First-principles data

compound & space group & system & functional & result & observed \\
\hline
Al2PbZrO6 & R3 & - & QSGW & calculated smallest direct gap 5.896 eV; median optical transition energy E_med 10.51 eV & - \\
B-Ta2O5 & - & -2% isotropic strain within the (100) plane & GW (G0W0 from HSE06) & calculated smallest direct gap 5.203 eV & unstrained Ta2O5 (Amm2): band gap = 4.0 eV (powder, diffuse reflectance) \\
SiH4 & C2/c & - & HSE06+D3 & calculated smallest direct gap 7.979 eV; median optical transition energy E_med 10.05 eV & - \\
Ge2SeTe & - & sheet, +1.5% biaxial strain in its plane & vdW-DF-cx & calculated smallest direct gap 1.011 eV & - \\
LiNbO3-type ZnSnO3 & R3c & ε_[1-100] = +1.2%, uniaxial & DSH & calculated smallest direct gap 4.032 eV & unstrained ZnSnO3 (R3c): band gap = 3.4 eV \\
FeNb2S6 & Cm & - & DSH & calculated smallest direct gap 1.990 eV & - \\
Cd3SbBr3 & Pm & - & DFT (PBEsol) & calculated smallest direct gap 0.561 eV & - \\
RbHg2GaTe4 & I222 & - & GW (G0W0 from PBEsol) & calculated smallest direct gap 1.938 eV & - \\
SiSn & P3m1 & - & B1WC & calculated smallest direct gap 1.114 eV & - \\
Mg2SnS4 & I-42m & +1.2% biaxial strain in the (100) plane & GLLB-SC & calculated smallest direct gap 4.624 eV & unstrained Mg2SnS4 (orthorhombic, Pnma): band gap = 2.05 eV (approximate) \\
C18H16Cl2N4Pd & P-1 & under 0.5 GPa pressure & HSE06+D3 & calculated smallest direct gap 4.235 eV & - \\
Rb3SbBr6 & Fm-3m & at 1.5 GPa & HSE06@PBE & calculated smallest direct gap 3.546 eV & - \\
C8H12O4 & P-1 & under 2 GPa pressure & optB88-vdW & calculated smallest direct gap 3.209 eV & - \\
BaCu2Se2 & Pnma & - & r2SCAN meta-GGA & calculated smallest direct gap 0.995 eV & band gap = 1.63 eV (diffuse reflectance) \\
Hg2Mg5S4Se3 & R3m & - & r2SCAN meta-GGA & calculated smallest direct gap 0.661 eV & - \\
SrCl2 & Pnnm & - & GW (G0W0 from PBE) & calculated smallest direct gap 7.995 eV & SrCl2 (Fm-3m): band gap = 7.5 eV (Cl K and L2) \\
wolframite-type MgWO4 & P2/c & +1% biaxial strain in the (001) plane, other dimensions held & M06-SX & calculated smallest direct gap 5.644 eV & unstrained MgWO4 (wolframite, monoclinic, P2/c): band gap = 4.06 eV \\
LiCa2AgP2 & P-6m2 & - & HSE06 hybrid DFT & calculated smallest direct gap 1.627 eV & - \\
H4Hg2N2BrCl & Pmm2 & -1.2% isotropic strain within the (001) plane & DD-r2SCANH & calculated smallest direct gap 4.661 eV & - \\
In2GeTe & I-42d & - & r2SCANh & calculated smallest direct gap 0.570 eV & - \\
Cs2AgBiBr6 double perovskite & - & - & HSE06@PBE & calculated smallest direct gap 3.218 eV & Cs2AgBiBr6 (Fm-3m): smallest direct gap = 2.5 eV (film, optical absorption) \\
InGaSSe & R3m & - & r2SCAN+rVV10 & calculated smallest direct gap 1.119 eV & - \\
Mg2SeTe & P-4m2 & - & GLLB-SC & calculated smallest direct gap 3.971 eV & - \\
AgGaP2Se6 & P-31c & ε_biax = +1% in the (0001) plane, all other strains zero & rev-vdW-DF2 & calculated smallest direct gap 0.358 eV & unstrained AgGaP2Se6 (α, orthorhombic, Pbca): band gap = 2.6 eV \\
Rb5AgAs2 & R-3m & - & HSE06 hybrid DFT & calculated smallest direct gap 1.314 eV; hole conductivity effective mass (directional harmonic mean) 1.219 m_0 & - \\
Cs2RbIrO6 & Fm-3m & - & WC & calculated smallest direct gap 0.570 eV & - \\
SnS2 & - & freestanding sheet, in-plane strain: -1.2%, biaxial & HSE06@PBE & calculated smallest direct gap 2.725 eV & - \\
AlGa3O6 & R3 & - & GW (G0W0 from PBE) & calculated smallest direct gap 5.602 eV & Al0.5Ga1.5O3 (alloy, monoclinic beta, C2/m): band gap = 5.15 eV (film, XPS energy loss onset) \\
Na2CdSiSe3Te & Cm & under 0.5 GPa pressure & r2SCAN0 & calculated smallest direct gap 3.214 eV & - \\
HfSSe & P63mc & +1.5% uniaxial strain along [1-100] & GW (G0W0 from r2SCAN) & calculated smallest direct gap 2.559 eV & - \\
Ga4AlP5 & I-4m2 & - & r2SCAN meta-GGA & calculated smallest direct gap 1.853 eV & - \\
Rb2Hg3Ti2S8 & P-1 & in the Rb2Hg3Sn2S8 lattice & optB88-vdW & calculated smallest direct gap 1.949 eV & - \\